Calculated properties

We ran DFT-PBEsol on HfTiCN (No. 156) and found that its density of states within about 0.4 eV of the Fermi level is 0.376 states/eV per atom.
We ran DFT-PBEsol on CoCuBC (No. 38) and found that its lattice constant a is 2.707 Å, its lattice constant b is 3.281 Å and its lattice constant c is 7.257 Å.
We ran DFT-PBE on ordered MgSn0.5Si0.5N2 (No. 7) (remark: doubtful: it includes the strain energy of another functional's geometry) and found that its formation energy is -0.8 eV/atom.
When the (11-20) ordered Cd0.5Zn0.5Se surface (No. 156) (t_film = 6.2 Å) is calculated with DFT-r2SCAN, the computed smallest direct gap is 2.352 eV. In experiments on bulk Cd0.5Zn0.5Se (alloy, F-43m), the band gap is 2.1 eV (experimental value quoted from Adachi's 2009 compilation).
We ran PW91 on the (010) ScIn2Cu3O6 surface (No. 12) (t_film = 4.9 Å) and found that its electron affinity is 3.8 eV.
We ran DFT-PBE on Pd6Bi3SbSe4 (No. 8) and found that its formation energy is -0.4 eV/atom.
We ran DFT (LDA) on ordered Cd0.5Zn0.5Te (No. 156) and found that its volume is 30 Å³/atom.
We ran DFT-PBE on HfPtBi (No. 107) and found that its bulk modulus is 84 GPa.
When Rb2NiF6 (Fm-3m) is calculated with SevenNet-l3i5 (machine-learned potential), the volume is 18 Å³/atom. Experiment gives it a volume of 16.83 Å³/atom (diffraction).
We ran BLYP on the (010) ordered Zr0.5Ti0.5Si surface (No. 11) (t_film = 3.7 Å) and found that its density of states within about 0.2 eV of the Fermi level is 0.739 states/eV per atom.
We ran DFT-r2SCAN on a neutral N vacancy in Si2N2O (Cmc21) (30-atom cell) and found that its net spin moment of the cell is 1 μB and its largest spin moment on one atom is 0.181 μB.
When the (11-20) In2GaTe2Se surface (No. 156) (t_film = 6.3 Å) is calculated with SevenNet-l3i5 (machine-learned potential), the surface energy is 0.2 J/m2.
We ran DFT-HSE06 on the neutral point defect V_Se in a sheet of tungsten diselenide (WSe2) (supercell of 36 atoms) and found that its computed widest gap near the Fermi level is 1.811 eV and its computed gap between filled and empty levels is 1.811 eV.
When a neutral Ba-on-La antisite in BaLaAl2Si2 (P6/mmm) (36-atom cell, from the pure elements) is calculated with SevenNet-0 (machine-learned potential), the formation energy is 1.2 eV.
When the neutral point defect V_Nb in NbWSe4 (No. 59) (relative to the pure elements, supercell of 24 atoms) is calculated with MACE-MPA-0 (machine-learned potential) (remark: doubtful: it includes the strain energy of another functional's geometry), the formation energy is 3.8 eV.
We ran GFN1-xTB (tight binding) on Cu2BrCl (Cm) and found that its energy of mixing from CuCl and CuBr in the P63mc structure is -4.750 meV/atom.